Calculated properties

Nd₄HgS₂ in R3̄m, rhombohedral / DFT-r2SCAN / formation energy -1.42 eV per atom
Y₂O₂(O₂) in C2/m, monoclinic / Boltzmann equation in the hybrid HSE06 / share of the lattice thermal conductivity that is tunnelling between modes at 300 K by the Boltzmann equation in HSE06 1.16 % / ratio of the best direction's lattice thermal conductivity to the worst's at 300 K by the Boltzmann equation in HSE06 1.18 / lattice thermal conductivity in HSE06 at 300 K in the worst direction 15.1 W/(m K) / mean width of the phonons, as a share of their frequency, at 300 K by the Boltzmann equation in HSE06 1.23 % / mean lattice thermal conductivity at 300 K by the Boltzmann equation in HSE06 16.93 W/(m K)
Ni₂GaS₃ in Cc, monoclinic, (101) facet / DFT-r2SCAN / surface energy 0.59 J/m²
YBiSe₃ in R3m, rhombohedral, temperature: 300 / HSE06+D3 / lattice thermal conductivity in its best direction at 300 K by the Boltzmann equation in HSE06 4.55 W/(m K) / mean lattice thermal conductivity with one isotope of each element at 300 K by the Boltzmann equation in HSE06 3.63 W/(m K) / share of the heat-carrying phonons' scattering that is by four-phonon collisions at 300 K by the Boltzmann equation in HSE06 5.8 % / free path beyond which half of the heat is carried at 300 K by the Boltzmann equation in HSE06 34.8 nm / lattice thermal conductivity along a at 300 K by the Boltzmann equation in HSE06 4.55 W/(m K) / lattice thermal conductivity along b at 300 K by the Boltzmann equation in HSE06 4.55 W/(m K)
Fe₂Zn in I4/mmm, tetragonal / r2SCAN+rVV10 / mean ε2 of the transitions between bands from 800 to 2500 nm 15.4 / mean absorption of a small sphere in water from 700 to 1350 nm 6.8 μm² per μm³ / mean absorption of a small sphere in water from 400 to 700 nm 18.8 μm² per μm³
LaGaTe₂ in P2₁/m, monoclinic / AMSET without the carriers' screening of phonons (r2SCAN's bands fitted to HSE06's, with spin-orbit coupling) / mobility of electrons at 900 K by AMSET 10 cm²/(V s) / peak power factor with electrons at 900 K by AMSET 19.5 μW/(cm K²) / Seebeck coefficient with 10¹⁹ electrons per cm³ at 900 K by AMSET -482 μV/K / peak figure of merit with electrons at 900 K for an assumed lattice 1.01 / mobility of electrons at 900 K by AMSET along the second-best axis 5 cm²/(V s) / rate at which polar phonons scatter electrons in the pure crystal at 900 K 247.6 per ps
GaVO₄ in Cmcm, orthorhombic, temperature: 300 / r2SCAN+U / lattice thermal conductivity along c at 300 K by the Boltzmann equation in r2SCAN+U 11.03 W/(m K)
BaMg₅Au₃ in Cmcm, orthorhombic, (131) facet / DFT-r2SCAN / surface energy 0.78 J/m²
CuAlTeS in Cc, monoclinic / r2SCANh / magnetic moment 0.00 μB per atom
Mn₃Pd₃Au₂ in Cmmm, orthorhombic / DFT-r2SCAN / bulk modulus 144 GPa
BaZrN₂ in P4/nmm, tetragonal / DD-r2SCANH with spin-orbit coupling / excess of the least direct gap over the band gap by DD-r2SCANH 0.00 eV
WGe₂ in Pnma, orthorhombic / revTPSS / volume 15.5 Å³ per atom
Cu₂HgSiSe₃S in Cm, monoclinic / DFT-r2SCAN / lattice thermal conductivity in its best direction at 300 K by the Boltzmann equation in r2SCAN 1.37 W/(m K)
GdInO₃ in P6₃cm, hexagonal / DFT-r2SCAN / density 7.38 g/cm³ / energy above competing phases -5 meV/atom / cohesive energy 5.77 eV/atom
scheelite-type SrMoO4 in I41/a / DFT-HSE06 / calculated band gap 5.41 eV
pyrophanite (MnTiO₃) in R3̄, rhombohedral / DFT-HSE06 / highest vibration at Γ, without the longitudinal shift, in HSE06 699 cm⁻¹ / scattering efficiency of the strongest Raman line above 50 cm⁻¹ in HSE06 1302.9 10⁻⁹ per cm and steradian / scattering efficiency of all the Raman lines above 50 cm⁻¹, longitudinal ones aside, in HSE06 2588.4 10⁻⁹ per cm and steradian / share of the strongest Raman line in the spectrum's area, in HSE06 50 % / frequency of the strongest Raman line in HSE06 699 cm⁻¹; vs experiment: highest zone-centre phonon = 684 cm⁻¹ (ilmenite, ceramic, 300 K, Raman spectroscopy)
MgHg4Te5 in I-4m2 / DFT-r2SCAN / calculated least direct gap 0.08 eV
wurtzite AlN in P6₃mc, hexagonal / r2SCAN, static, by perturbation theory / largest static d for like polarisations 3.66 pm/V / powder-averaged static d 1.565 pm/V
Rh₂In₂Sn in P3̄m1, trigonal / r2SCAN+rVV10 / shear modulus 58 GPa / Young's modulus 152 GPa
A15 Mo₃Ge, (310) facet / DFT-r2SCAN / surface energy 2.66 J/m²
Cu₄MnS₄ in I4̄2m, tetragonal / Boltzmann equation in r2SCAN (remark: without scattering by electrons or spins; metallic, and in good metals electrons carry most of the heat; the lattice part leaves out scattering by electrons, so may be too high) / ratio of the best direction's lattice thermal conductivity to the worst's at 300 K by the Boltzmann equation in r2SCAN 1.10 / lattice thermal conductivity in its worst direction at 300 K by the Boltzmann equation in r2SCAN 5.18 W/(m K) / mean lattice thermal conductivity at 300 K by the Boltzmann equation in r2SCAN 5.52 W/(m K)
LiHf₃Si₃ in C2/m, monoclinic / DFT-r2SCAN / magnetic moment 0.00 μB per atom
Mg4HgS5 in C2/m / DFT-HSE06 / calculated least direct gap 3.46 eV
ordered InSb₀.₅P₀.₅ in I4̄2d, tetragonal / DFT-HSE06 / calculated band gap 0.75 eV
Mg2Zn3SeS4 in I-4m2, (101) surface / DFT-r2SCAN / surface energy 0.65 J/m²
Sc3SbTe2 in R-3m, spin-orbit: if heavy / the Boltzmann equation for a metal (r2SCAN, scaled by Ziman's formula, with PBEsol's spin-orbit correction) / phonon-limited resistivity at 77 K by Ziman's formula in r2SCAN, with any correction for spin-orbit coupling 4.84 μΩ cm
AgAlTe₂ in I4̄2d, tetragonal / DFT-HSE06 / calculated band gap 2.06 eV; vs experiment: band gap = 2.27 eV (300 K, room-temperature measurement quoted from Tell et al.)
ZrNb₂C₂ in Immm, orthorhombic / Meep, on r2SCAN / wire-grid extinction ratio at 365 nm 27.4 dB / wire-grid transmittance at 365 nm 65 %
CdSbO₃ in R3, rhombohedral / DFT-r2SCAN / magnetic moment 0.00 μB per atom
HgCd₂ in I4/mmm, tetragonal / DFT-r2SCAN / mean ε2 of the transitions between bands from 800 to 2500 nm 34.8 / mean absorption of a small sphere in water from 700 to 1350 nm 2.6 μm² per μm³ / mean absorption of a small sphere in water from 400 to 700 nm 7.3 μm² per μm³
PdSb3 in Im-3 / DFT-r2SCAN / density 7.30 g/cm³ / energy above competing phases 18 meV/atom / cohesive energy 3.17 eV/atom / states at Fermi level 0.53 per eV per atom
SrAuSi₃ in I4mm, tetragonal / DFT-r2SCAN / volume 19.4 Å³ per atom